Calculated properties

compound & space group & experimental value & method & bulk elastic modulus [GPa] \\
\hline
trirutile-type MgTa$_2$O$_6$ & - & bulk modulus 205.8 GPa (powder, high-pressure synchrotron X-ray diffraction) & r2SCAN & 195 \\
K$_2$HgGeS$_4$ & I$\bar{4}$2m, #121 & - & r2SCAN & 28 \\
W$_2$AlB$_2$ & Pmmn, #59 & - & r2SCAN & 280 \\
YNiSi & P6$_3$/mmc, #194 & - & r2SCAN & 113 \\
Li$_4$NH & I4$_1$/a, #88 & - & r2SCAN & 47 \\
Cs$_2$SnF$_4$ & Pnma, #62 & - & r2SCAN & 19 \\
Ca$_4$SnSe$_2$S$_3$ & R$\bar{3}$m, #166 & - & r2SCAN & 57 \\
Ti$_2$TaCN$_2$ & P4/nmm, #129 & - & r2SCAN & 308 \\
BaInGeF & P4/nmm, #129 & - & r²SCAN+rVV10 & 48 \\
MgCoO2 & P4/m & - & r²SCAN+U & 180 \\
Cu$_2$InO$_4$ & I4$_1$/a, #88 & - & r²SCAN+U+rVV10 & 183 \\
Y3O2 & P63/mmc & - & r2SCAN & 74 \\
HfZn & Pm$\bar{3}$m, #221 & - & r2SCAN & 126 \\
YInP$_2$ & P3m1, #156 & - & r²SCAN+rVV10 & 71 \\
Ac$_3$Cu$_4$Si$_4$ & Immm, #71 & - & r2SCAN & 88 \\
Pt$_2$GaGeSe$_8$ & C2/m, #12 & - & r²SCAN+D4 & 51 \\
Al6HfTcSi16O42(O2)3 & P1 & - & r²SCAN+rVV10 & 61 \\
Ni2PtP & Cmcm & - & LDA & 260 \\
FeNi$_2$Ir$_2$ & R$\bar{3}$m, #166 & - & r2SCAN & 261 \\
Cs$_4$HgBr$_3$ & P4/mmm, #123 & - & r²SCAN+rVV10 & 15 \\
BiIrSe & P213 & - & r²SCAN+rVV10 & 135 \\
CuTcO$_4$ & Fd$\bar{3}$m, #227 & - & r²SCAN+U & 82 \\
Ca$_2$AgZn$_3$As$_4$ & P$\bar{3}$m1, #164 & - & r2SCAN & 64 \\
Lu$_2$Se$_3$ & R$\bar{3}$m, #166 & - & r²SCAN+D4 & 30 \\
Li$_3$BiZn$_2$O$_6$ & P3$_1$12, #151 & - & r²SCAN+rVV10 & 112 \\
Hg$_5$Cd$_5$Te$_2$S$_8$ & P2$_1$, #4 & - & r2SCAN & 54 \\
Sc$_5$Te$_4$Se$_4$ & C2/m, #12 & - & r²SCAN+rVV10 & 39 \\
Sc7W3O20 & P2/c & - & r²SCAN+U & 182 \\
V$_5$ReSi$_2$ & P$\bar{4}$m2, #115 & - & r2SCAN & 236 \\
MgPdBr$_6$ & P$\bar{3}$1c, #163 & - & r2SCAN & 14 \\
MgIn$_8$ & I4/mmm, #139 & - & r²SCAN+rVV10 & 47 \\
Ti$_9$W$_9$Re$_8$Tc$_6$ & Fm$\bar{3}$m, #225 & - & PBEsol & 278 \\